Simulation summary

triclinic lithium iron fluorosulfate (P-1) by r²SCAN+U -> calculated smallest valence-to-conduction band separation at the same k-point 3.42 eV
BaCr2Te4 (R-3m) by r2SCAN (remark: the magnetic order is undecided) -> net spin moment 0.9 Bohr magnetons per atom
rhombohedral AuSbTe3 (R-3m) by r²SCAN+rVV10 -> cell volume per atom 29 Å3/atom
triclinic gadolinium oxide Gd16O23 (P1) by r2SCAN -> calculated VBM–CBM gap 1.1 eV
orthorhombic Hf2VAu intermetallic (Imm2) by r2SCAN -> theoretical density 13.25 g/cm^3, energy above the lowest-energy combination of other phases 94 meV per atom, energy of cohesion 5.46 eV per atom, Fermi-level density of states 0.79 per eV per atom
triclinic copper nickel hafnium oxide CuNiHfO4 (P-1) by r²SCAN+U -> maximum on-site magnetic moment 1.65 Bohr magnetons, Js 0.05 T
orthorhombic iron oxide Fe5O8 (Pmna), double counting: following, bands: pbesol, kelvin: 600 by PBEsol+DMFT at 600 K, paramagnetic -> calculated energy gap of the paramagnetic state from dynamical mean-field theory 1.0 eV, maximum single-axis long-lived local moment of the paramagnetic phase from DMFT 4.68 Bohr magnetons, maximum DMFT instantaneous local moment √⟨m_z²⟩ 4.71 Bohr magnetons
rhombohedral thallium gadolinium oxide Tl5Gd3O12 (R-3) by r2SCAN -> ΔEf -1.9 eV per atom
tetragonal potassium aluminum silicide KAl3Si (100) (I4mm) by r2SCAN -> workfunction 3.2 eV
rhombohedral lithium niobium oxide Li2NbO3 (R-3c) by r2SCAN -> rigidity modulus 91 GPa, tensile modulus 228 GPa
NiVO(AsO4) (Pnma) by r²SCAN+U -> theoretical density 4.75 g/cm^3, energy above the lowest-energy combination of other phases 50 meV per atom
V2SiO4 (Imma), (001) surface by r²SCAN+U (remark: may be polar) -> surface energy γ 1.5 J/m^2
Fe2Ga3 (P-3m1) by r2SCAN -> K0 108 GPa
tetragonal LiTi2Fe2Rh4Sn3 (I4/mmm) by r2SCAN -> theoretical density 9.16 g/cm^3, energy above the lowest-energy combination of other phases 74 meV per atom, energy of cohesion 4.83 eV per atom, Fermi-level density of states 0.32 per eV per atom
triclinic iron niobium oxide FeNb2O7 (P-1) by r²SCAN+U+rVV10 -> ΔEf -2.5 eV per atom
tetragonal magnesium cadmium zinc oxide MgCdZnO3 (P4/nmm) by r2SCAN -> ΔEf -1.8 eV per atom
orthorhombic zirconium tantalum oxide ZrTa2O7 (Pnma) by r²SCAN+rVV10 -> net spin moment 0.0 Bohr magnetons per atom
orthorhombic yttrium nickel gallium sulfide YNiGaS4 (Pnma) by r²SCAN+rVV10 -> maximum on-site magnetic moment 1.46 Bohr magnetons, Js 0.00 T, energy gain of the FM state over the most stable alternative spin configuration -3.9 meV per magnetic atom
hexagonal strontium vanadium oxide SrVO3 (P63/mmc) by r2SCAN -> rigidity modulus 72 GPa, tensile modulus 186 GPa [observed: SrVO3 (Pm-3m): shear modulus = 90 GPa, Young's modulus = 224 GPa]
ZrMoO4 (P21/c) by r2SCAN -> ΔEf -2.9 eV per atom
orthorhombic Mn9FeZnAl4B10 (013) (Amm2) by PBEsol -> surface energy γ 2.8 J/m^2
trigonal platinum germanide PtGe3 (P-3m1) by r2SCAN -> cell volume per atom 20 Å3/atom
rhombohedral Fe3Co2 intermetallic (R-3m) by r2SCAN -> ΔEf -0.2 eV per atom
triclinic strontium chromium titanium oxide SrCrTiO6 (P-1) by r2SCAN -> calculated smallest valence-to-conduction band separation at the same k-point 1.82 eV